Computed values

| Formula | Symmetry | Case | Theory | Remark | Result | lab value |
|---|---|---|---|---|---|---|
| Ti₂TaO₂N | Pm, no. 6 | - | r2SCAN | - | magnetic moment per atom 0.0 μ_B/atom | - |
| fresnoite-type K₂V₃O₈ | - | - | r2SCAN+U | - | modulus of elasticity in shear 19 GPa; Young's modulus (Y) 50 GPa | - |
| Tl₂SiF₆ | P3̄m1, no. 164 | - | r2SCAN | - | modulus of elasticity in shear 9 GPa; Young's modulus (Y) 25 GPa | - |
| Zr₁₂Au₄C₉Bi₆ | P3̄1m, no. 162 | - | r2SCAN | - | calculated bandgap 0.0 eV | - |
| InGa₃(BO₃)₄ | R3̄, no. 148 | - | r2SCAN+rVV10 | - | formation energy per atom -2.4 eV/atom | - |
| TlAt | Cmcm, no. 63 | - | HSE06+D3 | - | calculated bandgap 1.9 eV | - |
| La₃Bi₅O₈I₄Cl₄ | P4mm, no. 99 | - | r2SCAN+rVV10 | - | compression modulus 46 GPa | - |
| ZnTaNbO₆ | C2/m, no. 12 | - | r2SCAN0 | - | calculated direct gap E_g^dir 5.47 eV; crystal density 7.09 g/cm3; energy above the lowest-energy combination of other phases 21 meV atom⁻¹ | - |
| GdSiS3 | R-3 | - | HSE06 | - | calculated bandgap 2.0 eV | - |
| Sr4SnSi3N8 | P1 | - | r2SCAN | - | average volume per atom 15 A^3/atom | - |
| Zn23Be2S24 | Cm | - | r2SCAN | - | crystal density 4.07 g/cm3; energy above the lowest-energy combination of other phases 38 meV atom⁻¹; atomization energy per atom 3.24 eV/atom | - |
| BaSrC₃ | P1̄, no. 2 | nitrogen replacing carbon | a hydrogen-like model (on r2SCAN+rVV10's band mass) | a hydrogen-like estimate | energy separation between the deepest defect level and the nearest band edge 0.02 eV; dopant donor ionization energy E_C − E_D 0.02 eV | - |
| Ag₁₅Cd₈SnGe₈BSe₃₁ | P1, no. 1 | - | HSEsol | - | average volume per atom 25 A^3/atom | - |
| NaLi₂Sc₄Mo₅Co₂ | P4/mmm, no. 123 | - | r2SCAN | - | formation energy per atom 0.0 eV/atom | - |
| Fe₄Co₃Ir | Im3̄m, no. 229 | - | r2SCAN | - | max. atomic moment 3.20 Bohr magnetons; saturation magnetic polarisation J_s 2.27 T; spin polarization ratio at the Fermi energy (absolute value) 35 %; magnetic energy difference ΔE = E_other − E_FM (lowest-energy other order) 195 meV per magnetic atom | - |
| ordered In₀.₂₅Ga₀.₇₅N | Pmn2₁, no. 31 | - | HSE06 | - | calculated direct gap E_g^dir 2.34 eV; bandgap calculated with spin–orbit coupling (SOC) 2.34 eV | In0.25Ga0.75N (alloy, P63mc): band gap 2.55 eV (film, 105 nm, 295 K, optical transmission) |
| BiIn(BO₃)₂ | R3̄, no. 148 | - | HSE06 | - | average volume per atom 12 A^3/atom | - |
| Tl₃VO₄ (010) surface | Imm2, no. 44 | - | r2SCAN+rVV10 | - | specific surface energy 0.4 J/m2 | - |
| lacunar spinel AlV₄S₈ | R3m, no. 160 | - | r2SCAN | the magnetic order is undecided | max. atomic moment 1.68 Bohr magnetons; saturation magnetic polarisation J_s 0.05 T; magnetic energy difference ΔE = E_other − E_FM (lowest-energy other order) -2 meV per magnetic atom | - |
| Lu₂Al₂S₂F₇ | I4/mmm, no. 139 | - | r2SCAN | - | formation energy per atom -3.4 eV/atom | - |
| Al₃RuO₆ | R3̄c, no. 167 | - | r2SCAN | - | magnetic moment per atom 0.0 μ_B/atom | - |
| Na2BaCuGaSi3 | Pmn21 | neutral Cu vacancy, Cu-rich | r2SCAN | - | E_f 1.1 eV | - |
| BiZnReO₇ | P3̄, no. 147 | - | r2SCAN+rVV10 | - | modulus of elasticity in shear 24 GPa; Young's modulus (Y) 63 GPa | - |
| Na₅TlC₁₂(BH₄)₂ | P3̄m1, no. 164 | - | r2SCAN | - | modulus of elasticity in shear 45 GPa; Young's modulus (Y) 111 GPa | - |